DFT results

PET-OMat-S (machine-learned potential) predicts that hafnium nitride (HfN) (#194) has an average volume per atom of 12 Å3/atom. Experimentally, HfN (Fm-3m) has a volume of 11.53 Å³/atom (diffraction). MACE-MPA-0 (machine-learned potential) predicts that cobalt platinum silicide (CoPtSi4) (#123) has an average volume per atom of 15 Å3/atom. DFT-PBEsol gives barium indium oxide (Ba3In2O6) (#139) an average volume per atom of 17 Å3/atom. When it is measured, the volume is 17.33 Å³/atom (diffraction). DFT-PBE predicts that magnesium zinc oxide (MgZn2O3) (#44) has an average volume per atom of 12 Å3/atom. DFT-PBEsol predicts that IrPd3 intermetallic (#221) has an average volume per atom of 14 Å3/atom. DFT-PBEsol predicts that InGaS3 (R3c) has an average volume per atom of 20 Å3/atom. revPBE gives defect chalcopyrite In2CdSe4 (#82) an average volume per atom of 32 Å3/atom. PET-OMat-S (machine-learned potential) gives Zr2TaTiSi8 (C222) an average volume per atom of 16 Å3/atom. DFT (LDA) gives In5Al3N4P4 (#8) an average volume per atom of 18 Å3/atom. AM05 predicts that InN (F-43m) has an average volume per atom of 15 Å3/atom. As measured, InN (P63mc) has a volume of 15.39 Å³/atom (diffraction). DFT-PBEsol gives NaK3Te2O6 (#147) an average volume per atom of 18 Å3/atom. DFT (LDA) gives ScInO3 (R-3) an average volume per atom of 12 Å3/atom. MACE-MPA-0 (machine-learned potential) predicts that Sr4As2O (#139) has an average volume per atom of 28 Å3/atom. PET-OMAD-S (machine-learned potential) predicts that indium gallium nitride (In3GaN4) (#6) has an average volume per atom of 14 Å3/atom. PET-MAD-S 1.6 (machine-learned potential) predicts that Rh2LaB2C (#139) has an average volume per atom of 13 Å3/atom. DFT-PBEsol gives M'-TaYO4 an average volume per atom of 12 Å3/atom. Experimentally, it has a volume of 12.25 Å³/atom (diffraction).